Q: What does optB88-vdW give for AcCl3 (space group P63/m)?
A: The calculated widest gap near the Fermi level is 5.075 eV and the calculated gap between filled and empty levels is 5.075 eV.

In experiments on NbSe2 (P-6m2), the volume is 21.56 Å³/atom (diffraction).
Task: estimate the PBE+D3(BJ) result for 1T-NbSe₂ (space group P3̄m1).
Answer: volume 21 Å³ per atom

Task: estimate the PET-MAD-S 1.6 (machine-learned potential) result for BeSnAs₂ (beryllium tin arsenide) (space group R3m).
Answer: volume 23 Å³ per atom

Q: What does MACE-MPA-0+D3(BJ) (machine-learned potential) give for delafossite LaCuO2 (space group R-3m)?
A: The energy of formation is -2.4 eV per atom.

Task: estimate the DFT (LDA) result for the (112̄0) surface plane of In₂GaAlN₄ (indium gallium aluminum nitride) (space group P3m1) (t_film = 5.1 Å).
Answer: electron affinity 4.9 eV

Task: estimate the MACE-MPA-0+D3(BJ) (machine-learned potential) result for the (0 0 1) surface plane of BaCO₃ (space group Pnma) (t_film = 17.8 Å).
Answer: surface energy 0.7 J/m²

Task: estimate the DFT-PBEsol result for an In-on-Sn substitution (InSn) in Ti₂Sn intermetallic (space group P6₃/mmc) (8.33% In substitution) (remark: doubtful: the average over energy may be far from the value at the Fermi level itself, and can even change the other way).
Answer: density of states within about 0.4 eV of the Fermi level 0.911 states/eV per atom

In experiments on GeS (orthorhombic (GeS-type, Pnma)), the ionisation energy is 5.7 eV (photoemission).
Q: What does HSE06@PBE give for the (112̄0) surface plane of GeS (space group R3m) (t_film = 3.8 Å)?
A: The ionization potential is 5.4 eV.

Q: What does DFT-PBEsol give for a nanosheet of MoW₃S₈ (molybdenum tungsten sulfide) (space group R3m) (2 ML)?
A: The mean electron mass is 0.36 electron masses.

Q: What does PBE+D3(BJ) give for Si substituting for Sb (next to 3 Al and 1 Ga) in Ga2AlAsSb2 (space group P3m1) (1 in 8) (remark: doubtful: it includes the strain energy of another functional's geometry)?
A: The substitution energy is 0.7 eV.

Task: estimate the PET-MAD-S 1.6 (machine-learned potential) result for Ge₃Sn₃N₈ (space group Pm).
Answer: volume 14 Å³ per atom

Q: What does LAK give for a neutral Cd vacancy (VCd) (site 2 of 2) in MgCd₂ZnO₄ (magnesium cadmium zinc oxide) (space group R3m) (32-atom host supercell)?
A: The net spin moment of the cell is 1.995 μB and the largest spin moment on one atom is 0.402 μB.